Computed values

Measurements on H4NBr (P4/nmm) find a volume of 11.70 Å³/atom (diffraction). When tetragonal H<sub>4</sub>NBr is calculated with HSE06+D3, the volume is 11.2 Å³/atom.
We ran PET-MAD-S 1.6 (machine-learned potential) on CsHgBrICl in P21/m and found that its volume is 43.2 Å³/atom.
When intermetallic Mg<sub>4</sub>AuCu in I422, tetragonal is calculated with BLYP, the volume is 20.1 Å³/atom.
When intermetallic Ti<sub>2</sub>AgAl<sub>3</sub> in Cmmm, orthorhombic (+1.5% (010) biaxial strain) is calculated with DFT-HSE06, the volume is 16.4 Å³/atom.
Measurements on HfSi (Pnma) find a volume of 16.97 Å³/atom (diffraction). When HfSi in P63/mmc is calculated with DFT-PBEsol, the volume is 23.2 Å³/atom.
We ran DFT-PBEsol on intermetallic Sc<sub>4</sub>Pd<sub>3</sub>PtZn<sub>2</sub> in Cm, monoclinic and found that its volume is 17.6 Å³/atom.
When Hf3ZrO8 in P-4m2 is calculated with DFT-r2SCAN, the volume is 11.1 Å³/atom.
Experiment gives unstrained Pd2B (Pnnm) a volume of 12.47 Å³/atom (diffraction). We ran PET-OMat-S (machine-learned potential) on Pd<sub>2</sub>B (palladium boride) in Pnnm, orthorhombic (uniaxial [001] strain of +1%) and found that its volume is 13.0 Å³/atom.
When InAl<sub>4</sub>PSb<sub>4</sub> in R3m, rhombohedral is calculated with DFT (LDA), the volume is 27.6 Å³/atom.
When Cs<sub>2</sub>ZnF<sub>5</sub> (cesium zinc fluoride) in P4/mmm, tetragonal is calculated with DFT-HSE06, the volume is 21.9 Å³/atom.
When Zn4SSe2Te in Pmm2 is calculated with DFT-PBEsol, the volume is 22.8 Å³/atom.
When HfSnS<sub>2</sub>Se<sub>2</sub> in P-3m1, trigonal (-1% (0001) biaxial strain) is calculated with r2SCAN+D3(BJ), the volume is 23.6 Å³/atom.
We ran DFT-r2SCAN on AlB<sub>2</sub>N<sub>2</sub>P in I-4m2, tetragonal (uniaxial [110] strain of -3%) and found that its volume is 9.2 Å³/atom.
When InGa<sub>2</sub>Al<sub>2</sub>As<sub>5</sub> (indium gallium aluminum arsenide) in I-4m2, tetragonal is calculated with DFT-HSE06, the volume is 24.0 Å³/atom.
We ran HSE06+D3(BJ) on TiRe<sub>3</sub>S<sub>6</sub>Te<sub>2</sub> in P3m1, trigonal (remark: doubtful) and found that its volume is 18.3 Å³/atom.
We ran DFT-r2SCAN on SrScCuTe<sub>3</sub> (strontium scandium copper telluride) in Cmcm, orthorhombic and found that its volume is 28.1 Å³/atom.
We ran DFT (LDA) on intermetallic CuAg in P-6m2, hexagonal and found that its volume is 13.7 Å³/atom.
We ran DFT-r2SCAN on AlIn<sub>5</sub>N<sub>6</sub> (aluminum indium nitride) in R3, rhombohedral and found that its volume is 14.6 Å³/atom.
When Mg2ZrRh4Ge in P4/mmm is calculated with rVV10, the volume is 15.7 Å³/atom.
When Cd6ZnSe7 in R3m is calculated with Stillinger-Weber (force field), the volume is 26.9 Å³/atom.
We ran PET-OMat-S (machine-learned potential) on HfZrIn in P4/nmm (-2.4% biaxial strain in the (110) plane) and found that its volume is 22.6 Å³/atom.
We ran DFT-r2SCAN on TaTi2Mo5 in I4/mmm and found that its volume is 15.9 Å³/atom.
When intermetallic V<sub>4</sub>PdPt in P2/m, monoclinic is calculated with vdW-DF2, the volume is 15.0 Å³/atom.
When NiAg2Cu3 in P2/m is calculated with HISS, the volume is 13.6 Å³/atom.
When Ba<sub>2</sub>SrMoO<sub>6</sub> (barium strontium molybdenum oxide) in Fm-3m, cubic is calculated with PET-MAD-S 1.6+D3(BJ) (machine-learned potential), the volume is 15.7 Å³/atom.
When intermetallic V<sub>3</sub>In in Pm-3n, cubic is calculated with DFT-r2SCAN, the volume is 15.2 Å³/atom.
We ran r2SCAN+D3(BJ) on ordered BaTe<sub>0.75</sub>S<sub>0.25</sub> in Pm-3m, cubic and found that its volume is 40.9 Å³/atom.
Experiment gives K2PdCl4 (P4/mmm) a volume of 28.77 Å³/atom (diffraction). We ran DFT-r2SCAN on K2PdCl4 in P4/mmm and found that its volume is 29.1 Å³/atom.
We ran SevenNet-0 (machine-learned potential) on InB<sub>3</sub>N<sub>4</sub> in P-43m, cubic (+2% (111) biaxial strain) and found that its volume is 8.4 Å³/atom.
When FrPtCl<sub>6</sub> (francium platinum chloride) in R-3m, rhombohedral is calculated with DFT-HSE06, the volume is 32.0 Å³/atom.
When NaCuS in P4/nmm is calculated with PET-OMAD-S (machine-learned potential), the volume is 16.3 Å³/atom.
Experiment gives YNbO4 (C2/c) a volume of 12.22 Å³/atom (diffraction). We ran DFT-PBEsol on YNbO<sub>4</sub> (yttrium orthoniobate) in C2/m, monoclinic and found that its volume is 15.1 Å³/atom.